{"compound": "rhombohedral Al2 Mg1 O6 Si1", "space_group": "R3̄", "method": "PBEsol", "electron effective mass m* [m_0]": 0.39}
{"compound": "ScSi2TaO8", "space_group": "I-4", "method": "PET-OMAD-S (machine-learned potential)", "lowest zone-centre optic mode frequency (negative when imaginary) [cm^-1]": 194.3, "κl,avg (300 K) [W m⁻¹ K⁻¹]": 10.21, "phonon thermal conductivity perpendicular to the c-axis at 300 K [W m⁻¹ K⁻¹]": 11.97, "κph ∥ c at 300 K [W m⁻¹ K⁻¹]": 6.701, "mean κ_lat of the monoisotopic crystal at T = 300 K [W m⁻¹ K⁻¹]": 10.23}
{"compound": "tetragonal Au1 Ba1 Sn1 Zn2", "space_group": "I4mm", "method": "r2SCAN", "density [g/cm³]": 8.039, "average nearest-neighbor distance ⟨dNN⟩ [Å]": 2.852, "a [Å]": 4.632, "lattice constant c [Å]": 11.24, "average distance from the Ba site to its 16 nearest neighbors [Å]": 3.606}
{"compound": "ScIr2Ga", "space_group": "Fm-3m", "method": "r2SCAN", "mean atomic volume [Å³/atom]": 15}
{"compound": "tetragonal Au2 Hf1 Sr1", "space_group": "P4/mmm", "system": "on the lattice of SrHfPd2", "method": "HSE06", "remark": "without LO-TO splitting", "highest-frequency Γ mode without LO–TO splitting [cm^-1]": 148}
{"compound": "hexagonal Be1 Ca7", "space_group": "P6̄m2", "method": "r2SCAN", "mean atomic volume [Å³/atom]": 38}
{"compound": "LaNi2As2", "space_group": "I4/mmm", "method": "HSEsol", "remark": "without LO-TO splitting", "highest-frequency Γ mode without LO–TO splitting [cm^-1]": 247}
{"compound": "monoclinic Ag1 Bi1 Li1 Lu1 Te4", "space_group": "P2/m", "method": "CAM-B3LYP+SOC", "remark": "doubtful: it includes the strain energy of another functional's geometry", "ΔH_mix relative to Li₂LuBiTe₄ (P2/m) and Ag₂LuBiTe₄ (P2/m) [meV per atom]": -5.790}
{"compound": "Al2NP", "space_group": "Pmc21", "method": "PET-MAD-S 1.6+D3(BJ) (machine-learned potential)", "Voigt–Reuss–Hill shear modulus [GPa]": 73.31, "polycrystalline Young's modulus (Hill) [GPa]": 186.3, "ν (Hill average)": 0.270, "Vickers hardness (empirical model) [GPa]": 11.07, "isotropic aggregate VP [km/s]": 9.108, "shear sound speed (polycrystalline) [km/s]": 5.110}
{"compound": "Cu8SeO3", "space_group": "F-43m", "method": "r2SCAN", "heat of formation [eV/atom]": -0.2}
{"compound": "rhombohedral S2 Zr1", "space_group": "R3̄m", "system": "+1% biaxial strain in the (0001) plane, other dimensions held", "method": "LDA (VWN)", "calculated band gap [eV]": 0.9, "lab value": "unstrained S2 Zr1 (1T octahedral layered, P-3m1): band gap = 1.68 eV"}
{"compound": "tetragonal Cu1 Nb5", "space_group": "P4/mmm", "method": "LDA", "mean density of states in a window of roughly ±0.2 eV centred on EF [states/eV per atom]": 0.963}